Computed values

Cr₂MnO₄ (#109) was studied in PET-OMat-S (machine-learned potential) (remark: doubtful; without LO-TO splitting), where its highest Γ-point phonon frequency equals 642 cm^-1.
Within GFN1-xTB (tight binding), ZrSi₅N₈ (#82) (remark: without LO-TO splitting) is found to have a highest Γ-point phonon frequency of 839 cm^-1.
Within r2SCAN, ordered Ca₀.₅Sr₀.₅O₂ (#97) (+3% uniaxial deformation along [001], cell otherwise fixed) (remark: without LO-TO splitting) is found to have a highest Γ-point phonon frequency of 862 cm^-1.
Within r2SCAN, C15 Mo₂Zr (+1.6% biaxial strain in (001), no Poisson relaxation) (remark: without LO-TO splitting) is found to have a highest Γ-point phonon frequency of 300 cm^-1.
Within MACE-MPA-0 (machine-learned potential), MoNbN₂ (#187) (remark: without LO-TO splitting) is found to have a highest Γ-point phonon frequency of 567 cm^-1.
Within LDA, alpha-PtO2 (P-3m1) (remark: without LO-TO splitting) is found to have a highest Γ-point phonon frequency of 579 cm^-1. Measurements on it find a highest zone-centre phonon of 560 cm⁻¹ (α, Eg, highest of Raman-active modes only, Raman scattering).
Within PBE+D3(BJ), Mo₂Ta₂Se₇Te (#156) (remark: without LO-TO splitting) is found to have a highest Γ-point phonon frequency of 336 cm^-1.
Within PET-MAD-S 1.6 (machine-learned potential), Sn₂CSi (#115) (remark: without LO-TO splitting) is found to have a highest Γ-point phonon frequency of 526 cm^-1.
Within BLYP, GeSiC2 (R3m) (remark: without LO-TO splitting) is found to have a highest Γ-point phonon frequency of 765 cm^-1.
Within PBEsol, Cd2SSe (R3m) (-3% biaxial strain in the (0001) plane) (remark: without LO-TO splitting) is found to have a highest Γ-point phonon frequency of 276 cm^-1.
Within PBE, a sheet of Al2TeSe (on the lattice of Ga2TeSe) (remark: without LO-TO splitting) is found to have a highest Γ-point phonon frequency of 430 cm^-1.
Within rVV10, NbN (#225) (pressure: 8 GPa) (remark: without LO-TO splitting) is found to have a highest Γ-point phonon frequency of 394 cm^-1.
Within MACE-MPA-0 (machine-learned potential), GaRbOSe (#25) (remark: without LO-TO splitting) is found to have a highest Γ-point phonon frequency of 429 cm^-1.
NbWO4 (Cmmm) was studied in PBEsol (remark: without LO-TO splitting), where its highest Γ-point phonon frequency equals 706 cm^-1.
Pt₂LaSi (#166) was studied in PET-OMat-S (machine-learned potential) (remark: without LO-TO splitting), where its highest Γ-point phonon frequency equals 300 cm^-1.
ZnSiN₂ (#166) was studied in vdW-DF2 (remark: without LO-TO splitting), where its highest Γ-point phonon frequency equals 657 cm^-1.
ordered Ge₀.₅Si₀.₅O₂ (#82) (lattice parameters set to SnSiO₄ values) was studied in PBEsol (remark: without LO-TO splitting), where its highest Γ-point phonon frequency equals 1026 cm^-1.
Within PET-OMAD-S (machine-learned potential), Cu2ZrBi2 (P-3m1) (remark: without LO-TO splitting) is found to have a highest Γ-point phonon frequency of 204 cm^-1.
ordered Ga₀.₅Al₀.₅Sb (#156) was studied in r2SCAN (remark: without LO-TO splitting), where its highest Γ-point phonon frequency equals 320 cm^-1.
Ti₄Hf₃N₇ (#71) was studied in PET-OMat-S (machine-learned potential) (remark: without LO-TO splitting), where its highest Γ-point phonon frequency equals 568 cm^-1.
Within SevenNet-l3i5 (machine-learned potential), Co₆MoTi (#187) (remark: without LO-TO splitting) is found to have a highest Γ-point phonon frequency of 275 cm^-1.
TiZrHf₂Se₈ (#82) was studied in SevenNet-l3i5 (machine-learned potential) (remark: without LO-TO splitting), where its highest Γ-point phonon frequency equals 262 cm^-1.
CdBaAsF (#129) was studied in PBEsol (remark: without LO-TO splitting), where its highest Γ-point phonon frequency equals 250 cm^-1.
Within SevenNet-l3i5 (machine-learned potential), Ca2ZrTiO6 (P4mm) (remark: doubtful: it relaxed to a cell whose proportions differ from the given one's by over 8%; without LO-TO splitting) is found to have a highest Γ-point phonon frequency of 831 cm^-1.
Within PBE, InFe₃ (#221) (lattice parameters set to Pt₃In values) (remark: without LO-TO splitting) is found to have a highest Γ-point phonon frequency of 172 cm^-1.
Within PET-OMat-S (machine-learned potential), Pb₅Li₁₈Si₃ (#156) (remark: without LO-TO splitting) is found to have a highest Γ-point phonon frequency of 407 cm^-1.
Within PET-OMAD-S (machine-learned potential), Ti₂NbHf₃N₆ (#12) (remark: without LO-TO splitting) is found to have a highest Γ-point phonon frequency of 609 cm^-1.
ordered Ge₀.₆₂₅Si₀.₃₇₅ (#156) (-1.2% [0001] uniaxial strain) was studied in PET-OMat-S (machine-learned potential) (remark: without LO-TO splitting), where its highest Γ-point phonon frequency equals 463 cm^-1.
zinc-blende ZnS (F-43m) (+4.5% shear strain between [110] and [001]) was studied in WC (remark: without LO-TO splitting), where its highest Γ-point phonon frequency equals 293 cm^-1. Measurements on unstrained ZnS (F-43m) find a highest zone-centre phonon of 276.9 cm⁻¹ (inelastic neutron scattering at room temperature).
NiFeRuSi₆ (#44) was studied in MACE-MPA-0 (machine-learned potential) (remark: without LO-TO splitting), where its highest Γ-point phonon frequency equals 359 cm^-1.
RuSi (#198) (lattice parameters set to FeSi values) was studied in r2SCAN (remark: without LO-TO splitting), where its highest Γ-point phonon frequency equals 574 cm^-1.
AlCaLiF₆ (#149) was studied in PET-MAD-S 1.6 (machine-learned potential) (remark: without LO-TO splitting), where its highest Γ-point phonon frequency equals 577 cm^-1.